Simulation summary

Crystal & Symmetry & Case & Theory & Remark & Result & measured \\
\hline
CoCu₃Ni & Cm & - & EAM (force field) & doubtful: the cell and its end members may not have kept one structure & energy of mixing from Co4Ni and Cu4Ni in the I4/m structure 12.81 meV/atom & - \\
ZrNH & F4̄3m & (110) facet, 5.3 Å slab & r2SCAN & - & surface energy 1.5 J/m² & - \\
2H-TaSe2 & P63/mmc & Nb substituting for Ta, 1 in 8 & LDA & doubtful: the cells may differ in a second way, such as a distortion that only some of them made, so their differences needn't come from the stated change & density of states within about 0.4 eV of the Fermi level 0.645 states/eV per atom & - \\
TiFeSi & Pnma & - & PBEsol & - & elastic Debye temperature 590.8 K & - \\
CsBH₄ & - & (001)-oriented film, thickness: approx. 14 Å, indexing: ordered cell, substitution: Cl for outermost H & PBEsol & - & ionization energy 4.4 eV & - \\
VCoSi & P6₃mc & - & r²SCAN-L & doubtful: it includes the strain energy of another functional's geometry & formation energy -0.5 eV per atom & - \\
ordered Mg₀.₄Cd₀.₆Te & I4̄m2 & (100) facet, 9.2 Å slab & HSE06 & - & calculated band gap 2.6 eV & Mg0.4Cd0.6Te (alloy, F-43m): band gap = 2.35 eV (film, 5 K) \\
ZrCo₄P₂ & P4₂/mnm & neutral vacancy on the P sublattice, 28-atom supercell & BEEF-vdW & - & density of states within about 0.4 eV of the Fermi level 1.044 states/eV per atom; spin polarisation near the Fermi level -16.69 %; net spin moment of the cell 9.483 μB; largest spin moment on one atom 0.926 μB & - \\
Al₂CO & P4̄m2 & N at the C position, substitution level 1/8 & r²SCAN+D3(BJ)-ATM & doubtful & net spin moment of the cell 0.333 μB; largest spin moment on one atom 0.004 μB & - \\
Pt₄Cu₃Al₃ & P1 & neutral vacancy on the Cu sublattice (next to 2 Al, 4 Cu and 5 Pt), relative to the pure elements, supercell of 30 atoms & PBEsol & - & formation energy 1.3 eV & - \\
Lu₂CAt₂ & P3̄m1 & two-dimensional structure, 2-layer-thick film & rVV10 & doubtful: the gap is so narrow that the bands may be crossed or inverted & calculated smallest direct gap 0.958 eV & - \\
Ba6NO3F2 & C2/m & (010) surface, 5.9 Å film & HSE06 & - & density of states within about 0.2 eV of the Fermi level 0.314 states/eV per atom & - \\
Ta₂Ru₃Al & P4/mmm & (101) facet, 11.8 Å slab & PBEsol & - & surface energy 3.2 J/m² & - \\
Hf₄SnSe₈Te₂ & P3m1 & As at the Te position (site 1 of 2), substitution level 1/6 & HSE06+D3(BJ) & - & density of states within about 0.4 eV of the Fermi level 0.081 states/eV per atom & - \\
Al₂S₃ & I4₁md & neutral vacancy on the S sublattice (2-fold site), 40-atom supercell & RS-DDH & - & calculated widest gap near the Fermi level 4.611 eV; calculated gap between filled and empty levels 4.611 eV & undoped Al2S3 (P61): band gap = 4.1 eV \\
Sc2Pd2Sn & P4/mbm & (100) surface, 15.0 Å film & HSE06 & - & work function 3.4 eV & - \\
Ag₃PSe₄ & Pmn2₁ & - & vdW-DF-cx & - & calculated widest gap near the Fermi level 0.473 eV; calculated gap between filled and empty levels 0.473 eV & - \\
Y₄Zn₃Ga & R3̄m & neutral vacancy on the Y sublattice (next to 1 Ga and 7 Zn), relative to the pure elements, supercell of 32 atoms & OFR2 & doubtful: it includes the strain energy of another functional's geometry & formation energy 2.4 eV & - \\
Y₇Co₂Te₂ & Imm2 & P at the Te position (8-fold site), substitution level 1/6 & SevenNet-l3i5 (machine-learned potential) & - & substitution energy -0.1 eV & - \\
eulytite (Bi₄Si₃O₁₂) & - & Cd at the Si position, substitution level 1/6 & mTASK & - & calculated widest gap near the Fermi level 5.039 eV; calculated gap between filled and empty levels 0.107 eV & undoped Bi4Si3O12 (I-43d): optical gap = 4.35 eV (single crystal, transmission cut-off wavelength) \\
ZrTa₅Mo₆ & C2/m & neutral vacancy on the Ta sublattice (site 2 of 3), 24-atom supercell & optB88-vdW & - & density of states within about 0.4 eV of the Fermi level 0.967 states/eV per atom & - \\
CoCuIn₂ & P6/mmm & neutral antisite Cu on the In sublattice (next to 6 Co), 36-atom supercell & r²SCAN+rVV10 & doubtful & net spin moment of the cell 13.59 μB & - \\
Au₄Cu₂Zn₃ & C2/m & (001) facet, 17.7 Å slab & r²SCAN+SOC & - & density of states within about 0.2 eV of the Fermi level 0.279 states/eV per atom & - \\
NbMoAs₃ & Cm & - & r2SCAN & - & volume 18 Å³ per atom & - \\